Calculated properties

Task: estimate the DFT-PBEsol result for FeIrAl2 (Fm-3m, No. 225).
Answer: lattice constant a 5.846 Å

Experimentally, Ag (Fm-3m) has a = 4.086 Å (fcc, 298 K).
Q: What does DFT-PBE give for Ag (Fm-3m, No. 225)?
A: The lattice constant a is 4.148 Å.

Q: What does DFT-r2SCAN give for Ga-site In (site 1 of 3) in Ga6P3Sb2As (P1, No. 1) (1-in-18 replacement)?
A: The lattice constant a is 5.728 Å, the lattice constant b is 7.034 Å, the lattice constant c is 8.120 Å, the mean distance from the doped site to its 4 nearest neighbours is 2.640 Å and the change in volume per atom is 1.260 %.

Q: What does DFT-PBE give for a (010) slab of Ta2O5 (thickness t ≈ 13 Å)?
A: The lattice constant a is 3.870 Å, the lattice constant b is 3.906 Å, the mean distance to the nearest neighbour is 1.930 Å and the height between the outermost atoms is 11.08 Å.

In experiments on Sr3GaN3 (P63/m), a = 7.584, c = 5.41 Å (235 K, X-ray diffraction) and the density is 4.616 g/cm³ (hexagonal, 235 K, calculated from X-ray cell).
Q: What does DFT-PBEsol give for Sr3GaN3 (P63/m, No. 176)?
A: The lattice constant a is 7.518 Å, the lattice constant c is 5.371 Å, the density is 4.732 g/cm³, the mean distance to the nearest neighbour is 2.176 Å and the shortest distance between two atoms is 1.907 Å.

Q: What does DFT-PBE give for K4OI2 (I4/mmm, No. 139)?
A: The lattice constant a is 5.332 Å, the lattice constant c is 17.65 Å, the density is 2.820 g/cm³, the mean distance to the nearest neighbour is 2.910 Å and the shortest distance between two atoms is 2.590 Å.

Task: estimate the DFT-PBEsol result for Ru-site Zr in 4H-BaRuO3 (P63/mmc, No. 194) (1-in-8 replacement).
Answer: lattice constant a 5.712 Å, lattice constant c 9.522 Å, mean distance from the doped site to its 6 nearest neighbours 2.081 Å and change in volume per atom 2.180 %

Task: estimate the DFT-PBE result for Sb substituting for Se in a sheet of WSe2 (under +1% of biaxial strain in its plane, 1 in 24).
Answer: lattice constant a 3.355 Å, height between the outermost atoms 3.684 Å, mean distance from the doped site to its 3 nearest neighbours 2.785 Å and change in area per atom 0.000 %